Calculated properties

At the r2SCAN level, Fe$_6$Pd in P4/nmm, no. 129 (remark: the magnetic order is undecided) shows a net magnetization of 0.00 μ_B/atom.

Measurements on Mn2TiO4 (Fd-3m) find a saturation moment per atom of 0.071 μB (spinel, 4.2 K, saturation). At the r²SCAN+U level, spinel Mn2TiO4 in Fd-3m shows a net magnetization of 0.00 μ_B/atom.

According to r²SCAN+rVV10, SnGeO$_4$ in Pbcn, no. 60 has a formation energy per atom of -1.89 eV per atom.

At the r²SCAN+rVV10 level, MoCrRh$_6$ in P$\bar{6}$m2, no. 187 shows a formation energy per atom of -0.19 eV per atom.

At the HSE06 level, Ba2Fe3O6(O2) in I222 shows a formation energy per atom of -1.92 eV per atom.

At the r2SCAN level, BaNi$_2$Fe$_2$N$_4$ in P2$_1$/m, no. 11 (remark: the magnetic order is undecided) shows a net magnetization of 0.05 μ_B/atom.

According to r²SCAN+rVV10, CrIr$_2$O$_7$ in C2/c, no. 15 has a formation energy per atom of -1.23 eV per atom.

According to r²SCAN+rVV10, CuAl$_2$Sn$_2$P$_5$ in P1, no. 1 has a formation energy per atom of -0.36 eV per atom.

At the r²SCAN+rVV10 level, YAl$_3$Se$_6$ in P1, no. 1 shows an atomic volume of 26.0 A^3/atom.

In experiments on CaB2O4 (Pccn), the volume is 10.35 Å³/atom (diffraction). At the r2SCAN level, CaB2O4 in P21 shows an atomic volume of 9.0 A^3/atom.

At the r²SCAN+rVV10 level, BBi in P$\bar{3}$m1, no. 164 shows a formation energy per atom of 0.07 eV per atom.

According to r2SCAN, SrNb$_2$O$_5$ in P2/m, no. 10 has a calculated density of 5.55 g/cc, an energy above the lowest-energy combination of other phases of 18 meV/atom, an energy of cohesion of 6.62 eV per atom and a density of states at the Fermi level of 0.17 per eV per atom.